r2SCAN run on rhombohedral CaZrO3(01-12) in R-3 finished: surface energy σ = 1.18 J/m2
r2SCAN run on orthorhombic ScMo2N4(110) in Pnnm finished: E_vac − E_F = 5.55 eV
MS2 run on AuIn2 in Fm-3m finished: volume per atom = 23.3 Å^3/atom [lab value: volume 22.91 Å³/atom (diffraction)]
r2SCAN run on tetragonal Fe5Sb4 in I4/m finished: volume per atom = 18.9 Å^3/atom
r2SCAN run on tetragonal ZnSiSb2(100) in I-42d finished: surface energy σ = 0.63 J/m2
r2SCAN+rVV10 run on rhombohedral Na2HfO3 in R-3 finished: calculated band gap = 5.21 eV
r2SCAN run on SnTe2 in P-3m1, (0001) surface finished: surface energy σ = 0.06 J/m2
HSE06 with spin-orbit coupling where it matters, at 300 K run on LuAuO2 in P63/mmc finished: electron density-of-states effective mass (HSE06) = 1.04 m_0
r2SCANh run on cubic Ca24PdSn3O32 in Pm-3m finished: volume per atom = 14.2 Å^3/atom
r2SCAN run on tetragonal Ca3Ru4Si4 in I4/mmm finished: density ρ = 5.19 g/cm³, energy above the convex hull of competing phases = 3 meV/atom, cohesive energy per atom = 5.30 eV per atom, Fermi-level density of states = 0.29 per eV per atom
r2SCAN run on triclinic Mn2Co2GeSi in P1 finished: volume per atom = 12.4 Å^3/atom
r2SCAN run on hexagonal PtW2N3(21-30) in P-6m2 finished: surface energy σ = 2.69 J/m2
r2SCAN run on HfNi12Zn3 in Im-3m, (110) surface finished: surface energy σ = 2.29 J/m2
HSE06 run on skutterudite Sn3Ir2Te3 in R-3 finished: calculated lowest direct bandgap = 1.14 eV, calculated band gap with SOC = 1.13 eV
HSE06 run on trigonal WO3 in P31m finished: formation energy per atom = -2.11 eV per atom [lab value: WO3 (P21/c): formation enthalpy -201.45 kcal/mol, or -2.1839 eV/atom (298 K, yellow form)]
r2SCAN+rVV10 run on tetragonal LiAlTe2(001) in P-4m2 finished: E_vac − E_VBM = 4.06 eV
HSE06+D3 run on rhombohedral MgAl2Se4 in R-3m finished: formation energy per atom = -1.10 eV per atom
r2SCAN+rVV10 run on tetragonal AgCdBeAlS4 in I-4 finished: bulk modulus B = 77 GPa
r2SCAN run on orthorhombic CaAl3(112) in Cmcm finished: E_vac − E_F = 3.76 eV
r2SCAN run on zinc blende RuC(111) (remark: may be polar) finished: surface energy σ = 2.09 J/m2
HSE06 run on trigonal NiSiTeO6 in P312 finished: total magnetic moment per atom = 0.00 Bohr magnetons per atom
r2SCAN run on AgVO3 in Pnma finished: total magnetic moment per atom = 0.00 Bohr magnetons per atom
r2SCAN run on tetragonal PtCuAl4 in P4/mmm finished: volume per atom = 16.5 Å^3/atom
PBEsol run on Hf2TaWC4 in Pmmn finished: modulus of rigidity (G) = 193 GPa, E = 480 GPa
r2SCAN run on Ca6GeO8 in Fm-3m finished: modulus of rigidity (G) = 76 GPa, E = 186 GPa
r2SCAN+U run on monoclinic Ce8Pt2ZrO20 in C2/m finished: modulus of rigidity (G) = 71 GPa, E = 188 GPa
r2SCAN+rVV10 run on Nb3VO6(SO4)4 in P2, (001) surface finished: CBM depth below vacuum (semi-local functional) = 7.91 eV, depth of the valence band maximum below the vacuum level in semilocal DFT = 9.60 eV
HSE06 run on orthorhombic InGaP2 in Pmc2_1 finished: total magnetic moment per atom = 0.00 Bohr magnetons per atom
r2SCAN+rVV10 run on Heusler Ru2TiSi finished: volume per atom = 13.2 Å^3/atom
r2SCAN+rVV10 run on orthorhombic NaAlO2 in Pnma finished: formation energy per atom = -2.80 eV per atom [lab value: NaAlO2 (Pna21): formation enthalpy -273 kcal/mol (298 K)]
r2SCAN run on Ba3NbVO7(O2) in P1 finished: stabilisation energy of the self-trapped hole relative to the delocalised hole = 1.20 eV, self-trapped hole level depth = 2.50 eV
r2SCAN run on orthorhombic W7N8 in Cmmm finished: density ρ = 13.48 g/cm³, energy above the convex hull of competing phases = 113 meV/atom, cohesive energy per atom = 6.67 eV per atom, Fermi-level density of states = 0.20 per eV per atom